Relaxed structures from a DFT study of Se on O's site in SrBi2Ta2O9 (Cmc21)

They can include metastable forms and reference structures, such as a clean host or a free molecule. Learned potentials proposed many of the starting structures, and made any amorphous part.

A periodic cell (Bi16O71SeSr8Ta16, charge +5, atomic moments summing to 0.8 μB), relaxed in r2SCAN with forces of up to 0.27 eV/Å left:
112
Lattice="0 0 -11.1166 0 11.1055 -5.5583 12.5713 -2.7764 0" pbc="T T T"
O 1.708 8.361 -15.408
O 10.7 8.399 -15.364
O 6.284 8.327 -15.141
O 12.528 3.956 -14.1
O 8.587 4.574 -14.102
Ta 10.438 4.181 -13.995
Sr 12.527 6.906 -13.966
Ta 2.045 6.96 -13.999
O 3.938 7.207 -14.001
Bi 7.633 6.722 -13.534
Bi 5.012 9.201 -13.229
O 10.651 8.349 -12.692
O 1.724 2.771 -12.604
O 10.458 2.76 -12.644
O 1.958 5.535 -12.644
O 10.835 5.542 -12.638
O 1.688 8.329 -12.636
O 6.403 2.857 -12.542
O 6.286 5.476 -12.37
O 6.446 8.141 -12.135
O 8.554 1.036 -11.381
O 8.613 6.602 -11.388
Sr 12.5 -1.347 -11.322
O 3.905 9.384 -11.295
Ta 10.381 1.383 -11.21
O 12.517 1.565 -11.222
Bi 4.987 2.11 -11.165
O 3.898 3.986 -11.245
Ta 1.968 4.187 -11.228
Sr 12.513 4.161 -11.201
Ta 10.464 6.948 -11.222
O 12.539 7.116 -11.182
Ta 2.017 9.719 -11.199
Bi 7.427 -1.425 -10.988
Bi 7.635 4.384 -10.766
Bi 5.021 6.97 -10.666
Se 4.316 -0.301 -9.865
O 10.427 2.806 -9.857
O 1.967 5.594 -9.863
O 10.767 5.575 -9.865
O 10.417 8.355 -9.865
O 6.048 -0.089 -9.78
O 10.808 -0.029 -9.815
O 1.79 0.084 -9.787
O 1.629 2.756 -9.791
O 1.717 8.365 -9.834
O 6.254 2.958 -9.667
O 6.334 5.673 -9.539
O 6.278 8.416 -9.509
O 3.953 7.183 -8.573
Sr 12.495 1.506 -8.451
O 8.553 4.577 -8.509
Sr 12.49 6.941 -8.483
Ta 10.221 -1.332 -8.435
O 8.424 -1.145 -8.422
Ta 2.213 1.502 -8.378
O 12.519 4.075 -8.426
Ta 10.411 4.212 -8.422
Ta 2.091 6.949 -8.447
O 4.005 1.768 -8.309
Bi 5.044 9.66 -8.17
Bi 5.06 4.062 -7.974
Bi 7.542 6.807 -7.983
Bi 7.476 1.209 -7.87
O 10.91 -0.065 -7.132
O 1.825 0.044 -7.116
O 1.505 2.738 -7.098
O 10.459 2.761 -7.115
O 1.997 5.525 -7.106
O 10.714 5.596 -7.031
O 10.432 8.345 -7.043
O 1.837 8.353 -7.036
O 6.196 -0.122 -6.769
O 6.336 2.746 -6.791
O 6.215 8.305 -6.774
O 6.268 5.529 -6.74
O 8.586 1.024 -5.939
O 3.883 3.773 -5.839
O 12.531 7.138 -5.797
Ta 10.466 1.381 -5.67
O 12.497 1.615 -5.672
Sr 12.499 4.145 -5.677
Ta 2.049 4.165 -5.658
Ta 1.829 9.734 -5.692
Sr 12.514 -1.404 -5.559
O 8.511 6.767 -5.625
Ta 10.35 6.954 -5.62
O 3.995 9.575 -5.493
Bi 7.575 4.277 -5.251
Bi 7.529 -1.264 -5.208
Bi 4.976 1.566 -5.204
Bi 5.044 7.033 -5.213
O 2.078 0.043 -4.316
O 10.743 0.01 -4.305
O 1.681 2.8 -4.288
O 10.366 2.792 -4.338
O 2.091 5.569 -4.331
O 10.821 5.592 -4.297
O 6.289 2.899 -4.102
O 6.214 0.046 -4.019
O 6.259 5.584 -4.028
O 3.956 1.751 -3.004
O 12.532 -1.594 -2.906
Ta 10.417 -1.367 -2.858
O 8.551 -1.034 -2.907
Ta 2.106 1.427 -2.885
Sr 12.515 1.4 -2.886
Bi 5.1 4.2 -2.667
Bi 7.61 1.162 -2.449
O 2.109 0.02 -1.494
O 10.805 0.02 -1.52
O 6.258 -0.094 -1.322

A periodic cell (Bi16O71SeSr8Ta16), relaxed in r2SCAN with forces of up to 0.20 eV/Å left:
112
Lattice="0 0 -11.1166 0 11.1055 -5.5583 12.5713 -2.7764 0" pbc="T T T"
O 10.107 8.394 -15.504
O 1.783 8.363 -15.394
O 6.263 8.425 -15.168
O 12.564 3.986 -14.089
O 8.601 4.482 -14.067
O 3.984 7.208 -14.08
Ta 10.443 4.129 -14
Ta 2.132 6.904 -14.002
Sr 0.002 9.423 -13.981
Bi 5.06 4.068 -13.576
Bi 7.558 6.767 -13.538
Bi 5.026 9.514 -13.533
O 10.554 2.681 -12.719
O 2.001 5.457 -12.722
O 10.134 8.209 -12.723
O 1.764 2.732 -12.601
O 10.831 5.47 -12.595
O 1.744 8.241 -12.602
O 6.317 2.714 -12.405
O 6.309 5.467 -12.353
O 6.307 8.232 -12.345
Sr 12.563 -1.344 -11.38
O 8.538 1.121 -11.411
O 4.024 3.927 -11.423
O 0.014 10.012 -11.428
Ta 10.384 1.357 -11.189
Ta 2.168 4.136 -11.188
O 8.624 6.517 -11.218
Sr 0 6.843 -11.207
Ta 10.476 6.922 -11.233
O 3.954 9.235 -11.239
Ta 2.111 9.69 -11.232
O 12.569 1.444 -11.124
Bi 7.426 -1.219 -10.866
Bi 5.088 1.615 -10.877
Bi 7.614 4.386 -10.766
Bi 5.014 7.118 -10.764
O 10.432 2.876 -9.966
O 2.12 5.651 -9.965
O 2.497 0.057 -9.939
O 10.536 8.395 -9.942
O 10.504 0.044 -9.783
O 2.084 2.818 -9.787
O 10.944 5.613 -9.838
O 1.641 8.387 -9.831
O 6.199 0.115 -9.643
O 6.348 2.901 -9.593
O 6.293 8.423 -9.585
O 6.29 5.633 -9.546
O 8.658 4.611 -8.56
O 3.929 7.335 -8.554
Se 0.008 1.097 -8.514
O 12.568 3.868 -8.531
Ta 10.058 -1.416 -8.414
O 8.243 -1.064 -8.434
Sr 12.568 1.346 -8.432
Ta 2.521 1.356 -8.406
O 4.322 1.751 -8.406
Ta 10.507 4.203 -8.441
Ta 2.068 6.976 -8.441
Sr 0.005 9.785 -8.416
Bi 7.405 1.247 -8.04
Bi 5.106 4.081 -8.039
Bi 7.6 6.801 -8.022
Bi 4.987 9.53 -8.035
O 2.469 -0.13 -7.162
O 10.446 2.714 -7.164
O 2.1 5.484 -7.168
O 10.528 8.271 -7.159
O 10.939 5.515 -7.057
O 1.642 8.288 -7.057
O 10.558 -0.097 -7.031
O 2.014 2.675 -7.018
O 6.17 -0.036 -6.779
O 6.343 2.792 -6.777
O 6.305 5.518 -6.804
O 6.315 8.278 -6.808
O 8.639 6.524 -5.896
O 3.944 9.26 -5.891
O 12.562 1.481 -5.831
O 8.53 1.117 -5.657
Ta 10.386 1.362 -5.693
O 4.03 3.947 -5.652
Ta 2.166 4.142 -5.689
Sr -0.001 1.457 -5.562
Sr 12.57 4.088 -5.646
Ta 10.46 6.95 -5.646
Ta 2.134 9.722 -5.644
O 0.009 10.013 -5.584
Bi 5.05 7.082 -5.257
Bi 7.488 -1.176 -5.226
Bi 5.031 1.629 -5.222
Bi 7.567 4.338 -5.246
O 2.075 0.061 -4.381
O 10.508 2.834 -4.387
O 2.026 5.611 -4.386
O 10.818 0.062 -4.264
O 1.747 2.838 -4.266
O 10.794 5.588 -4.284
O 6.216 0.106 -4.026
O 6.335 2.881 -4.016
O 6.326 5.667 -4.031
O 8.58 -1.079 -3.004
O 3.978 1.752 -2.992
Ta 10.433 -1.361 -2.9
O 0.007 1.231 -2.929
Ta 2.134 1.417 -2.894
Sr 12.568 1.395 -2.87
Bi 7.513 1.263 -2.488
O 2.069 -0.061 -1.596
O 10.797 -0.043 -1.492
O 6.204 -0.039 -1.267

A periodic cell (Bi16O71SeSr8Ta16, charge +2), relaxed in r2SCAN with forces of up to 0.19 eV/Å left:
112
Lattice="0 0 -11.1166 0 11.1055 -5.5583 12.5713 -2.7764 0" pbc="T T T"
O 1.829 8.35 -15.389
O 10.707 8.415 -15.271
O 6.251 8.401 -15.196
O 8.627 4.48 -14.087
O 0.04 6.75 -14.113
Ta 10.468 4.166 -13.979
Ta 2.136 6.929 -13.952
O 3.991 7.229 -14.015
Sr 0.041 9.491 -13.978
Bi 5.03 4.093 -13.597
Bi 7.526 6.776 -13.636
Bi 5.011 9.495 -13.531
O 2.008 5.411 -12.758
O 1.776 2.71 -12.612
O 10.617 2.77 -12.619
O 10.856 5.539 -12.613
O 1.734 8.211 -12.574
O 10.215 8.347 -12.581
O 6.322 2.728 -12.465
O 6.303 5.492 -12.371
O 6.32 8.228 -12.353
O 4.037 3.965 -11.47
Sr 12.535 -1.336 -11.39
O 8.531 1.179 -11.43
O 0.036 9.999 -11.387
O 3.973 9.25 -11.275
Ta 10.357 1.367 -11.191
Ta 2.175 4.109 -11.199
Sr 12.56 4.074 -11.191
O 8.63 6.512 -11.205
Ta 10.459 6.924 -11.213
Ta 2.124 9.7 -11.222
O 0.033 4.172 -11.089
Bi 5.125 1.602 -11.001
Bi 7.411 -1.254 -10.911
Bi 7.619 4.389 -10.797
Bi 5.033 7.083 -10.837
O 2.616 -0.002 -10.011
O 2.087 5.635 -9.987
O 10.465 2.818 -9.856
O 10.471 0.009 -9.801
O 2.242 2.735 -9.826
O 10.923 5.59 -9.836
O 10.53 8.331 -9.816
O 1.691 8.379 -9.824
O 6.208 0.108 -9.689
O 6.343 2.859 -9.621
O 6.304 5.65 -9.58
O 6.317 8.368 -9.587
Ta 2.672 1.214 -8.56
O 8.628 4.591 -8.588
O 8.247 -1.228 -8.498
Sr 12.435 1.495 -8.46
O 12.541 3.956 -8.484
Ta 2.094 6.937 -8.471
O 3.942 7.291 -8.509
Ta 10.047 -1.349 -8.362
Se 0.109 1.297 -8.405
Ta 10.467 4.228 -8.423
Sr 0.006 9.752 -8.413
O 4.39 1.696 -8.236
Bi 7.351 1.296 -8.144
Bi 7.523 6.834 -8.108
Bi 4.957 9.523 -8.075
Bi 5.063 4.07 -8.023
O 1.356 2.3 -7.366
O 2.433 -0.213 -7.259
O 2.03 5.375 -7.263
O 10.548 0.006 -7.061
O 10.447 2.802 -7.055
O 10.841 5.614 -7.023
O 1.675 8.221 -7.046
O 10.531 8.386 -7
O 6.215 -0.043 -6.804
O 6.375 2.81 -6.802
O 6.289 5.538 -6.801
O 6.307 8.288 -6.835
O 3.787 3.635 -6.025
O 3.986 9.204 -5.942
O 0.011 4.285 -5.808
Ta 2.009 4.206 -5.651
Ta 2.143 9.641 -5.713
Ta 10.328 1.392 -5.632
Sr 12.524 4.147 -5.644
O 8.651 6.761 -5.58
Ta 10.475 6.978 -5.592
O 0.126 9.999 -5.625
O 8.511 1.132 -5.546
Sr 12.477 -1.397 -5.443
Bi 7.487 -1.186 -5.251
Bi 5.034 1.588 -5.293
Bi 5.022 7.113 -5.307
Bi 7.553 4.337 -5.245
O 2.099 0.079 -4.421
O 2.164 5.6 -4.435
O 10.804 0.034 -4.264
O 1.711 2.792 -4.333
O 10.537 2.798 -4.299
O 10.867 5.575 -4.272
O 6.311 2.894 -4.083
O 6.211 0.068 -4.035
O 6.289 5.648 -4.031
O 8.563 -1.088 -2.963
O 3.982 1.783 -3.018
Ta 10.404 -1.363 -2.86
O 0.013 1.209 -2.892
Ta 2.155 1.404 -2.896
Sr 12.542 1.388 -2.823
Bi 7.508 1.255 -2.568
O 2.158 -0.116 -1.66
O 10.79 0.022 -1.507
O 6.193 -0.023 -1.29

A periodic cell (Bi16O71SeSr8Ta16, charge +4), relaxed in r2SCAN with forces of up to 0.29 eV/Å left:
112
Lattice="0 0 -11.1166 0 11.1055 -5.5583 12.5713 -2.7764 0" pbc="T T T"
O 1.743 8.373 -15.374
O 10.552 8.38 -15.402
O 6.339 8.4 -15.168
O 4.038 7.202 -14.177
O 8.544 4.447 -14.143
Ta 10.374 4.127 -14.005
O 0.001 6.722 -13.984
Ta 2.214 6.901 -14.013
Bi 5.102 9.614 -13.659
Bi 5.054 4.036 -13.605
Bi 7.503 6.794 -13.591
Sr 0.018 9.123 -13.53
O 10.429 2.712 -12.667
O 1.884 2.819 -12.688
O 2.165 5.487 -12.67
O 10.662 8.304 -12.722
O 10.654 5.419 -12.531
O 1.949 8.189 -12.528
O 6.342 2.727 -12.391
O 6.247 5.502 -12.355
O 6.282 8.264 -12.394
Sr 0.01 1.785 -11.652
O 8.539 1.093 -11.27
O 4.034 3.846 -11.265
O 0.015 4.293 -11.251
O 8.556 6.71 -11.309
Ta 10.368 1.384 -11.214
Ta 2.198 4.169 -11.209
Ta 10.415 6.92 -11.195
O 4.033 9.477 -11.245
Ta 2.185 9.695 -11.192
O 0 9.803 -11.194
Sr 0.004 6.854 -11.131
Bi 7.451 -1.229 -10.948
Bi 5.126 1.59 -10.91
Bi 5.036 7.134 -10.864
Bi 7.547 4.365 -10.782
O 10.492 2.828 -9.882
O 2.098 5.611 -9.878
O 10.478 8.38 -9.905
O 2.011 0.049 -9.843
O 10.745 -0.037 -9.812
O 1.821 2.737 -9.815
O 10.775 5.611 -9.801
O 1.791 8.383 -9.799
Se 12.542 -2.712 -9.625
O 6.259 0.059 -9.612
O 6.331 2.866 -9.59
O 6.258 5.671 -9.593
O 6.307 8.4 -9.601
O 12.564 4.012 -8.484
Sr 0 4.227 -8.487
O 8.602 4.538 -8.512
Sr 0.001 9.759 -8.502
Ta 10.207 -1.313 -8.374
Ta 2.361 1.454 -8.386
Ta 10.448 4.18 -8.435
Ta 2.124 6.968 -8.427
O 3.962 7.336 -8.438
O 8.425 -1.145 -8.271
O 4.144 1.653 -8.306
Bi 5.051 9.568 -8.152
Bi 7.498 6.84 -8.113
Bi 7.482 1.32 -8.048
Bi 5.066 4.099 -8
O 1.94 -0.037 -7.158
O 10.956 -0.078 -7.121
O 1.607 2.686 -7.127
O 10.484 2.742 -7.117
O 2.059 5.515 -7.124
O 10.399 8.304 -7.093
O 10.876 5.577 -7.003
O 1.672 8.359 -6.996
O 6.237 -0.021 -6.829
O 6.338 2.767 -6.798
O 6.268 5.541 -6.817
O 6.326 8.345 -6.835
O 3.927 3.785 -5.874
O 8.641 0.974 -5.832
Ta 10.483 1.357 -5.675
O 12.568 1.588 -5.723
Ta 2.08 4.134 -5.682
O 8.51 6.658 -5.654
Ta 10.313 6.878 -5.688
O 4.053 9.429 -5.662
Ta 2.252 9.663 -5.682
Sr 0.004 1.3 -5.572
Sr 12.57 4.13 -5.614
O 12.563 7.482 -5.602
Bi 7.543 -1.176 -5.311
Bi 5.024 1.556 -5.275
Bi 5.073 7.083 -5.258
Bi 7.526 4.301 -5.247
O 2.09 0.045 -4.342
O 10.832 0.001 -4.315
O 1.754 2.77 -4.324
O 10.471 2.777 -4.343
O 2.091 5.546 -4.346
O 10.831 5.6 -4.261
O 6.265 0.083 -4.049
O 6.316 2.846 -4.041
O 6.236 5.598 -4.03
O 8.547 -1.043 -3.027
O 4.033 1.708 -3.022
O 12.569 -1.561 -2.914
Ta 10.385 -1.374 -2.907
Ta 2.194 1.402 -2.907
Sr 0.005 4.21 -2.921
Bi 7.542 1.257 -2.54
O 10.698 0.041 -1.563
O 2.157 -0.022 -1.533
O 6.249 -0.016 -1.281

A periodic cell (Bi16O71SeSr8Ta16, charge +1, atomic moments summing to 0.8 μB), relaxed in r2SCAN with forces of up to 0.25 eV/Å left:
112
Lattice="0 0 -11.1166 0 11.1055 -5.5583 12.5713 -2.7764 0" pbc="T T T"
O 1.808 8.332 -15.412
O 10.298 8.359 -15.378
O 6.255 8.426 -15.186
O 8.611 4.477 -14.051
O 0.015 6.761 -14.113
O 3.99 7.208 -14.065
Ta 10.453 4.137 -13.993
Ta 2.136 6.892 -14.003
Sr 0.03 9.417 -13.997
Bi 5.041 4.072 -13.597
Bi 7.556 6.75 -13.557
Bi 5.012 9.486 -13.527
O 1.983 5.451 -12.718
O 1.765 2.735 -12.623
O 10.614 2.746 -12.642
O 10.851 5.517 -12.628
O 1.748 8.23 -12.612
O 10.175 8.312 -12.625
O 6.315 2.716 -12.441
O 6.303 5.463 -12.363
O 6.311 8.219 -12.35
O 4.027 3.942 -11.473
Sr 12.552 -1.34 -11.441
O 8.535 1.163 -11.431
O 0.019 10.003 -11.415
O 8.63 6.5 -11.254
O 3.963 9.235 -11.263
Ta 10.369 1.351 -11.198
Ta 2.169 4.12 -11.195
Sr 0.003 6.831 -11.218
Ta 10.474 6.913 -11.233
Ta 2.119 9.681 -11.237
O 0.024 4.174 -11.087
Bi 5.099 1.61 -10.966
Bi 7.399 -1.23 -10.894
Bi 7.599 4.376 -10.78
Bi 5.025 7.093 -10.789
O 2.111 5.626 -9.954
O 2.523 0.02 -9.91
O 10.463 2.816 -9.886
O 10.934 5.581 -9.857
O 10.531 8.333 -9.865
O 10.47 -0.004 -9.818
O 2.185 2.766 -9.811
O 1.654 8.363 -9.845
O 6.184 0.12 -9.675
O 6.315 2.877 -9.613
O 6.303 5.644 -9.563
O 6.296 8.404 -9.591
O 8.65 4.603 -8.561
Se 0.029 1.149 -8.529
Sr 12.519 1.423 -8.455
O 12.563 3.905 -8.505
Ta 2.079 6.969 -8.452
O 3.938 7.325 -8.538
Ta 10.021 -1.38 -8.39
O 8.215 -1.107 -8.433
Ta 2.589 1.325 -8.436
Ta 10.493 4.207 -8.439
Sr 0.012 9.774 -8.438
O 4.355 1.733 -8.237
Bi 7.361 1.271 -8.103
Bi 4.976 9.525 -8.068
Bi 5.08 4.087 -8.016
Bi 7.578 6.814 -8.043
O 2.43 -0.141 -7.168
O 2.069 5.465 -7.187
O 10.618 -0.033 -7.088
O 1.787 2.602 -7.107
O 10.455 2.78 -7.085
O 10.925 5.573 -7.066
O 1.657 8.292 -7.064
O 10.553 8.343 -7.071
O 6.177 -0.034 -6.793
O 6.371 2.811 -6.786
O 6.302 5.529 -6.801
O 6.309 8.29 -6.823
O 3.962 9.261 -5.902
O 12.568 1.5 -5.805
O 3.947 3.822 -5.838
O 8.641 6.615 -5.832
Ta 10.372 1.37 -5.676
Ta 2.085 4.131 -5.711
Sr 12.564 4.105 -5.662
Ta 2.144 9.701 -5.66
O 8.538 1.087 -5.637
Ta 10.472 6.945 -5.639
Sr 12.545 -1.37 -5.524
O 0.05 10.019 -5.549
Bi 5.043 1.609 -5.275
Bi 7.564 4.34 -5.258
Bi 5.039 7.1 -5.272
Bi 7.479 -1.186 -5.249
O 2.086 0.033 -4.368
O 2.08 5.559 -4.394
O 10.82 0.017 -4.296
O 1.744 2.795 -4.303
O 10.508 2.776 -4.315
O 10.812 5.549 -4.304
O 6.332 2.883 -4.054
O 6.216 0.089 -4.038
O 6.316 5.662 -4.04
O 8.575 -1.083 -2.992
O 3.988 1.758 -2.988
Ta 10.421 -1.366 -2.898
O 0.009 1.222 -2.928
Ta 2.152 1.41 -2.901
Sr 12.566 1.389 -2.884
Bi 7.509 1.26 -2.541
O 2.082 -0.054 -1.582
O 10.798 0.008 -1.527
O 6.196 -0.024 -1.284

A periodic cell (Bi16O71SeSr8Ta16, charge +3, atomic moments summing to 0.8 μB), relaxed in r2SCAN with forces of up to 0.26 eV/Å left:
112
Lattice="0 0 -11.1166 0 11.1055 -5.5583 12.5713 -2.7764 0" pbc="T T T"
O 1.779 8.399 -15.362
O 10.33 8.285 -15.304
O 6.341 8.339 -15.173
O 12.521 3.985 -14.055
O 8.542 4.339 -14.066
O 3.984 7.236 -14.06
Sr 12.43 6.527 -14.004
Ta 2.147 6.959 -14.028
Ta 10.377 4.064 -13.943
Bi 7.455 6.84 -13.664
Bi 5.068 4.046 -13.612
Bi 5.016 9.619 -13.586
O 2.001 5.476 -12.763
O 1.828 2.714 -12.566
O 10.695 5.474 -12.577
O 1.693 8.264 -12.608
O 10.119 8.281 -12.582
O 10.532 2.678 -12.543
O 6.377 2.722 -12.437
O 6.261 8.282 -12.371
O 6.259 5.541 -12.347
O 3.755 9.772 -11.649
O 4.055 4.002 -11.493
Sr 0.026 1.392 -11.413
O 12.501 7.19 -11.386
Ta 2.203 4.234 -11.277
Sr 12.542 4.062 -11.199
Ta 10.377 6.887 -11.163
Ta 1.929 9.693 -11.206
O 8.661 0.949 -11.072
Ta 10.477 1.282 -11.116
O 0.091 4.213 -11.114
Bi 5.158 1.567 -11.013
O 8.55 6.542 -11.045
Bi 7.479 -1.199 -10.921
Bi 7.593 4.388 -10.781
Bi 5.067 7.011 -10.826
O 2.515 0.145 -9.965
O 2.153 5.719 -9.996
O 10.56 2.714 -9.774
O 10.917 5.533 -9.833
O 10.535 8.31 -9.809
O 1.739 8.449 -9.826
O 10.941 -0.193 -9.717
O 6.224 0.105 -9.693
O 2.24 2.943 -9.747
O 6.314 2.868 -9.599
O 6.246 5.634 -9.567
O 6.249 8.425 -9.638
Ta 2.648 1.53 -8.586
O 8.645 4.536 -8.567
O 8.291 -1.056 -8.507
O 0.047 6.723 -8.489
O 3.956 7.362 -8.493
Ta 10.048 -1.436 -8.354
Se 0.162 1.021 -8.357
Sr 0.022 4.224 -8.416
Ta 10.486 4.184 -8.41
Ta 2.109 6.948 -8.403
Sr 12.547 6.983 -8.375
Bi 7.412 1.317 -8.136
O 4.392 1.567 -8.148
Bi 4.964 9.5 -8.067
Bi 5.101 4.109 -7.979
Bi 7.576 6.839 -8.026
O 1.524 0.107 -7.514
O 2.126 5.448 -7.197
O 10.709 -0.102 -7.057
O 1.9 2.626 -7.061
O 10.515 2.775 -7.029
O 10.899 5.551 -7.041
O 1.688 8.292 -7.022
O 10.547 8.318 -7.028
O 6.252 -0.037 -6.815
O 6.385 2.805 -6.776
O 6.306 5.529 -6.805
O 6.3 8.29 -6.845
O 3.984 3.843 -5.762
O 0.035 4.252 -5.79
O 8.6 6.638 -5.838
O 3.973 9.277 -5.833
O 8.572 1.069 -5.694
Ta 10.401 1.339 -5.658
Ta 2.12 4.14 -5.656
Ta 2.145 9.713 -5.654
Sr 12.536 4.1 -5.625
Ta 10.434 6.912 -5.616
O 0.035 9.986 -5.522
Sr 12.53 -1.339 -5.413
Bi 7.5 -1.233 -5.288
Bi 5.046 1.554 -5.312
Bi 5.046 7.112 -5.279
Bi 7.579 4.294 -5.239
O 1.99 0.138 -4.449
O 2.063 5.646 -4.419
O 10.51 2.694 -4.251
O 10.697 5.471 -4.297
O 10.801 -0.004 -4.249
O 1.765 2.859 -4.225
O 6.261 0.08 -4.062
O 6.369 2.802 -4.049
O 6.293 5.607 -4.03
O 4.008 1.704 -2.99
O 8.562 -1.111 -2.945
O 0.012 1.236 -2.873
Ta 2.167 1.414 -2.881
Ta 10.403 -1.384 -2.849
Sr 12.546 1.386 -2.847
Bi 7.514 1.257 -2.646
O 2.077 -0.089 -1.609
O 10.81 -0.034 -1.461
O 6.245 0.006 -1.288

A periodic cell (Bi16O71SeSr8Ta16, charge +6), relaxed in r2SCAN with forces of up to 0.26 eV/Å left:
112
Lattice="0 0 -11.1166 0 11.1055 -5.5583 12.5713 -2.7764 0" pbc="T T T"
O 1.697 8.392 -15.412
O 10.533 8.391 -15.421
O 6.296 8.33 -15.108
O 0.05 6.71 -14.109
Sr 12.45 6.744 -14.088
Ta 10.416 4.145 -13.967
O 8.584 4.507 -13.982
Ta 2.079 7.051 -13.985
O 3.939 7.671 -14.037
Bi 5.059 4.038 -13.623
Bi 7.595 6.672 -13.553
Bi 5.216 9.455 -13.58
O 2.178 5.505 -12.777
O 10.472 8.266 -12.761
O 10.513 2.694 -12.661
O 1.836 2.701 -12.559
O 10.858 5.502 -12.611
O 1.615 8.303 -12.61
O 6.369 2.754 -12.413
O 6.266 5.492 -12.289
O 6.323 8.221 -12.29
O 3.812 9.805 -11.99
Sr 12.545 -1.344 -11.3
O 4.027 3.848 -11.345
Ta 2.171 4.224 -11.29
O 8.608 6.643 -11.331
O 8.531 1.077 -11.215
Ta 10.353 1.358 -11.179
Sr 12.535 4.127 -11.199
O 0.072 4.32 -11.236
Ta 10.428 6.964 -11.214
Ta 2.004 9.768 -11.231
O 0.055 10.009 -11.24
Bi 5.09 1.653 -11.006
Bi 7.36 -1.254 -10.901
Bi 7.587 4.264 -10.756
Bi 5.101 6.917 -10.77
O 2.429 0.122 -10.119
O 2.167 5.662 -9.969
O 10.483 2.814 -9.879
O 10.829 5.614 -9.858
O 10.458 8.403 -9.87
O 1.976 8.472 -9.867
O 10.793 -0.026 -9.797
O 1.899 2.839 -9.82
O 6.356 2.807 -9.629
O 6.245 8.369 -9.581
O 5.965 -0.154 -9.527
O 6.313 5.594 -9.549
Ta 2.569 1.418 -8.77
Sr 12.551 1.515 -8.556
O 0.045 6.822 -8.626
Ta 10.148 -1.378 -8.486
O 8.626 4.527 -8.485
O 8.367 -1.125 -8.438
Ta 10.481 4.208 -8.445
Ta 2.124 6.915 -8.44
Sr 12.558 6.957 -8.396
O 3.985 7.262 -8.354
O 4.287 1.694 -8.327
Bi 7.448 1.245 -8
Bi 5.079 4.031 -7.981
Bi 7.582 6.752 -7.959
Bi 4.922 9.429 -7.994
Se 0.261 1.23 -7.581
O 1.729 0.028 -7.523
O 1.495 2.507 -7.23
O 1.973 5.417 -7.196
O 11.048 -0.153 -7.147
O 10.654 2.74 -7.131
O 1.654 8.248 -7.069
O 10.407 8.258 -7.095
O 10.884 5.544 -7.044
O 6.228 -0.137 -6.803
O 6.362 2.722 -6.757
O 6.271 5.483 -6.745
O 6.306 8.264 -6.737
O 8.688 1.009 -6.023
O 3.833 3.686 -5.977
O 3.946 9.169 -5.845
Ta 10.483 1.382 -5.663
Sr 12.529 4.132 -5.659
O 8.597 6.599 -5.746
Ta 10.44 6.908 -5.653
Ta 2.104 9.636 -5.749
O 0.046 9.996 -5.663
Ta 2.075 4.231 -5.564
O 0.032 4.287 -5.603
Bi 4.997 7.062 -5.258
Bi 7.493 -1.327 -5.187
Bi 5.006 1.521 -5.245
Bi 7.54 4.296 -5.224
Sr 12.478 -1.286 -4.996
O 2.164 0.199 -4.493
O 10.405 2.799 -4.36
O 2.308 5.694 -4.412
O 10.785 5.528 -4.29
O 10.663 0.062 -4.191
O 1.803 2.88 -4.183
O 6.276 0.084 -4.064
O 6.306 2.831 -4.028
O 6.264 5.578 -3.969
O 4.062 1.744 -2.907
Ta 10.29 -1.379 -2.782
O 8.454 -1.134 -2.845
Ta 2.229 1.405 -2.822
O 0.019 1.18 -2.711
Sr 12.525 1.376 -2.75
Bi 7.484 1.219 -2.543
O 2.215 -0.182 -1.712
O 10.736 -0.041 -1.443
O 6.186 -0.005 -1.223
